First-principles data

Q: What does DFT (PBEsol) give for Sr2BiTaO6 [Pmm2, no. 25]?
A: The calculated bandgap is 1.76 eV.

Q: What does DFT (PBE) give for TiSiC2 [P3m1, no. 156] (under biaxial strain of +2% in the (0001) plane, other dimensions fixed)?
A: The E_strain is 12.43 meV per atom and the average in-plane normal stress (+ tensile, − compressive) is 8.196 GPa.

Q: What does LDA (VWN) give for Ge2SSe [P21/c] (remark: doubtful: it includes the strain energy of another functional's geometry)?
A: The configurational energy (Pmn21 ordering taken as zero) is -1.236 meV per atom.

Q: What does PET-OMAD-S (machine-learned potential) give for β-brass (ZnCu)?
A: The atomic volume is 12.3 Å³ per atom.
Measurements on ZnCu (Pm-3m) find a volume of 12.77 Å³/atom (diffraction).

Q: What does DFT (PBEsol) give for Ge3Si [P3m1] (+1.2% biaxial strain in the (0001) plane)?
A: The E_strain is 3.390 meV per atom and the average in-plane normal stress (+ tensile, − compressive) is 2.009 GPa.

Task: estimate the DFT (PBEsol) result for Au2C3I [R-3m, no. 166].
Answer: N(E) within ~0.4 eV of EF 0.269 states/eV per atom

Q: What does SevenNet-0 (machine-learned potential) give for RuVO4 [Cmmm, no. 65] (remark: doubtful: it relaxed to a cell whose proportions differ from the given one's by over 8%)?
A: The atomic volume is 10.6 Å³ per atom.

Q: What does DFT (PBEsol) give for orthorhombic Co2Si (nonmagnetic calculation) (remark: doubtful: it includes the strain energy of another functional's geometry)?
A: The energy relative to the ferromagnetically initialized state is 1.04 meV per Co atom.